DFT results

compound  space group  case  observed  method  remark  result
Mg2CdZn4O7  No. 8  neutral F at an interstitial site, simulation box of 28 atoms  -  mBEEF  -  calculated widest DOS gap near the Fermi level EF 1.946 eV; calculated occupied-unoccupied gap 0.000 eV
Y2H2ClI3  No. 156  Cl-site Br, 1 of 4 replaced  -  LDA  -  calculated widest DOS gap near the Fermi level EF 2.844 eV; calculated occupied-unoccupied gap 2.844 eV
BiF3  Pnma  neutral F vacancy (3-fold site), 32-atom cell  -  HSE06  -  calculated widest DOS gap near the Fermi level EF 3.086 eV; calculated occupied-unoccupied gap 1.429 eV; net spin magnetic moment per cell 1 Bohr magnetons; maximum local spin moment 0.177 Bohr magnetons
Li4TeO5  No. 2  -  -  HISS  -  calculated widest DOS gap near the Fermi level EF 6.072 eV; calculated occupied-unoccupied gap 6.072 eV
MgTiO3  No. 2  neutral Ti vacancy defect, simulation box of 30 atoms  undoped MgTiO3 (R-3): band gap 3.7 eV (298 K)  optB88-vdW  -  calculated widest DOS gap near the Fermi level EF 2.816 eV; calculated occupied-unoccupied gap 0.017 eV
beta-InSe  P63/mmc  -  band gap 1.34 eV (as the energy of the lowest free exciton, at 17 K, by optical absorption, on a single crystal)  RS-DDH  -  calculated widest DOS gap near the Fermi level EF 1.319 eV; calculated occupied-unoccupied gap 1.319 eV
3R-AgAlO2  -  Ag-site Rh, 1 of 7 replaced  undoped AgAlO2 (R-3m): optical gap 3.6 eV (powder, diffuse reflectance)  DD-RSH-CAM  doubtful  calculated widest DOS gap near the Fermi level EF 2.159 eV
Ga7Te10  No. 155  -  -  PBEsol+D3  -  calculated widest DOS gap near the Fermi level EF 0.860 eV; calculated occupied-unoccupied gap 0.860 eV
ZnRhF6  No. 148  Rh-site Bi, 1 of 4 replaced  -  HISS  doubtful  calculated widest DOS gap near the Fermi level EF 2.390 eV
wurtzite-stannite MgCu2SiSe4  -  Si-site Re, 1 of 4 replaced  -  r²SCAN+D3(BJ)  -  calculated widest DOS gap near the Fermi level EF 0.283 eV; calculated occupied-unoccupied gap 0.283 eV
KScIn2Br6  No. 146  In-site Pb (site 2 of 2), 1 of 6 replaced  -  RS-DDH  -  calculated widest DOS gap near the Fermi level EF 2.807 eV; calculated occupied-unoccupied gap 1.226 eV; net spin magnetic moment per cell 1 Bohr magnetons; maximum local spin moment 0.745 Bohr magnetons
ilmenite LiNbO3  -  -  LiNbO3 (trigonal, R3c): band gap 4.0 eV  HSEsol  -  calculated widest DOS gap near the Fermi level EF 5.611 eV; calculated occupied-unoccupied gap 5.611 eV
In3Ga5Se8  No. 156  -  -  HSE06+D3(BJ)  -  calculated widest DOS gap near the Fermi level EF 1.341 eV; calculated occupied-unoccupied gap 1.341 eV
KIn5S8  No. 12  neutral In vacancy defect (site 1 of 3), simulation box of 28 atoms  -  PBEsol+D3(BJ)  -  calculated widest DOS gap near the Fermi level EF 0.874 eV; calculated occupied-unoccupied gap 0.000 eV
Sn2ZnO3  No. 59  -  -  HSE06  -  calculated widest DOS gap near the Fermi level EF 1.434 eV; calculated occupied-unoccupied gap 1.434 eV
In3Ga5P7As  No. 25  neutral In vacancy defect (site 1 of 3), simulation box of 32 atoms  -  B3PW91  doubtful: the moment doesn't fit the electron count, so bands are partly filled on this k-mesh  calculated widest DOS gap near the Fermi level EF 0.772 eV; calculated occupied-unoccupied gap 0.000 eV; net spin magnetic moment per cell 0.749 Bohr magnetons; maximum local spin moment 0.065 Bohr magnetons